First-principles data

Crystal, Space group, Theory, Atomic volume [Å^3/atom], expt.
Bi2Cd7Mg16Te23, P1, HSEsol, 33.8, -
TaW4, I4/m, DFT (PBEsol), 16.0, -
Al4Cd3Se12Zn4, P1, r²SCANh, 25.3, -
K2PdSe2, C2/m, r²SCAN+rVV10, 28.2, -
Cl4MgNa2, Fd-3m, r²SCAN+rVV10, 23.7, -
OSc3, P6322, r2SCAN meta-GGA, 17.8, -
HfHg4Ti2, I4/mmm, r2SCAN meta-GGA, 19.7, -
Ag16Be8Ge7O32Ru, I-4, HSE06 hybrid DFT, 11.9, -
La2NO, I41/amd, r²SCAN+rVV10, 17.6, -
Cr2GeN, Cmcm, r2SCAN meta-GGA, 11.7, -
SbSn2Te, R3m, r²SCAN+rVV10, 30.9, -
Mo6NpS8, R-3, r2SCAN meta-GGA, 18.4, -
AgAuO6V2, C2/c, r²SCAN+U, 14.9, -
Tl4Ru4O13, Pmma, r2SCAN meta-GGA, 12.8, -
F6Li2V, P2/m, r²SCAN+rVV10, 10.6, -
Ge, P43212, HSE06 hybrid DFT, 20.8, volume 20.45 Å³/atom (diffraction)